Computed values

| formula | space group | system | theory | remark | volume per atom [Å^3/atom] | observed |
|---|---|---|---|---|---|---|
| C4H5IN2O | P-1 | at 8 GPa | rVV10 | - | 9.1 | C4H5IN2O (P-1) at ambient pressure: volume = 12.42 Å³/atom (296 K, diffraction) |
| SrTaNiAs$_2$ | I$\bar{4}$m2 | - | LDA | - | 19.4 | - |
| Mg$_4$Sn$_3$Se$_5$Te$_2$ | R3m | - | r2SCAN | - | 25.0 | - |
| Pb6S2SeTe3 | Pmmm | -0.75% biaxial strain in the (001) plane | PET-OMat-S (machine-learned potential) | - | 31.7 | - |
| SrPbSnO4 | Cmcm | - | r2SCAN | - | 15.1 | - |
| SiC | P-4m2 | +0.5% biaxial strain in the (001) plane | MEAM (force field) | - | 10.5 | unstrained SiC (R3m): volume = 10.33 Å³/atom (diffraction) |
| GeH$_3$Cl | Cmc2$_1$ | P = 3 GPa | HSE06+D3 | - | 13.4 | - |
| Ga$_5$AlP$_4$Sb$_2$ | P3m1 | - | MS1 | - | 23.2 | - |
| CoNi2 | Cmcm | - | HSE03 | - | 11.1 | - |
| SrSn$_2$Sb$_2$ | R$\bar{3}$m | - | MACE-MPA-0 (machine-learned potential) | - | 33.1 | - |
| Ca2Ta2O7 | Fd-3m | -2% biaxial strain in the (001) plane | PET-OMAD-S (machine-learned potential) | - | 12.5 | unstrained Ca2Ta2O7 (Fd-3m): volume = 12.67 Å³/atom (diffraction) |
| Li2BeSiTe4 | P1 | - | r2SCAN | - | 29.5 | - |
| Ca2PbBr6 | P-31m | - | PET-OMat-S+D3(BJ) (machine-learned potential) | - | 33.2 | - |
| Pd$_4$Ag$_5$ | Immm | -1.5% (100) biaxial strain | PBEsol | - | 15.4 | - |
| rock-salt SrO | Fm-3m | - | r2SCAN+D3(BJ) | - | 17.1 | volume = 17.18 Å³/atom (diffraction) |
| ordered Ta$_{2.5}$Nb$_{2.5}$Mn | Pmmm | - | MACE-MPA-0 (machine-learned potential) | - | 17.0 | - |
| IrRuNiSi$_3$ | Pm | - | r2SCAN | - | 12.7 | - |
| MoRhCu$_4$ | F$\bar{4}$3m | - | r2SCAN-L | - | 12.6 | - |
| Fe5Pt3 | I-4m2 | - | MACE-MPA-0 (machine-learned potential) | - | 13.6 | - |
| ordered ScSi$_{0.25}$Ge$_{0.75}$ | Cm | ordered variant in Cm | PBEsol | - | 18.3 | - |
| Zr$_3$Co$_3$Zn$_2$Hg | Amm2 | -3% (001) biaxial strain | r2SCAN | doubtful | 15.7 | - |
| V$_{11}$Co | Immm | -1.2% [001] uniaxial strain | HSE06 | - | 12.7 | - |
| CuNi$_2$In | I$\bar{4}$m2 | - | PBEsol | - | 12.8 | - |
| Ti2CuAl2 | I4mm | -2% biaxial strain in the (001) plane | PET-MAD-S 1.6 (machine-learned potential) | - | 14.7 | - |